Simulation summary

ScZrGe2 (P2/c) was studied in r²SCAN+rVV10, where its V/N equals 18.8 Å³/atom.
Li3In3SiTe4Se4 (P-4) was studied in r²SCAN+rVV10, where its V/N equals 29.5 Å³/atom.
Sr2PtH2 (Pnma) (spin polarization neglected) was studied in r2SCAN, where its V/N equals 20.7 Å³/atom.
Zn4PoSe3 (I-42m) was studied in r2SCAN, where its V/N equals 24.7 Å³/atom.
Nb2Bi2O (I4/mmm) was studied in r²SCAN+rVV10, where its V/N equals 23.5 Å³/atom.
Within r2SCAN, Sc5Hf3Hg3B12N (P3m1) is found to have a V/N of 12.1 Å³/atom.
ScSe3 (P2_1/m) was studied in rev-vdW-DF2, where its V/N equals 23.2 Å³/atom.
hexagonal GeO2 was studied in HSEsol, where its V/N equals 13.6 Å³/atom. In experiments on GeO2 (P3121), the volume is 13.54 Å³/atom (298 K, diffraction).
Within r2SCAN, Ni3InPbS2 (R-3m) is found to have a V/N of 16.8 Å³/atom.
Within r2SCAN, SrCaTiO4 (Pbcm) is found to have a V/N of 13.0 Å³/atom.
Within r2SCAN, Ta3SiC2 (P6_3/mmc) is found to have a V/N of 12.8 Å³/atom.
MgMnO2 (R-3m) was studied in r²SCAN+U, where its V/N equals 10.1 Å³/atom.
Ba2Al2GeO3 (R32) was studied in r2SCAN, where its V/N equals 20.2 Å³/atom.
Within r2SCAN, MgSe (P63/mmc) is found to have a V/N of 20.4 Å³/atom.
Ni7Ga2O10 (P2_1/m) was studied in r²SCAN+U, where its V/N equals 9.5 Å³/atom.
Within r2SCAN, La12Nb4O27Se (P1) is found to have a V/N of 15.6 Å³/atom.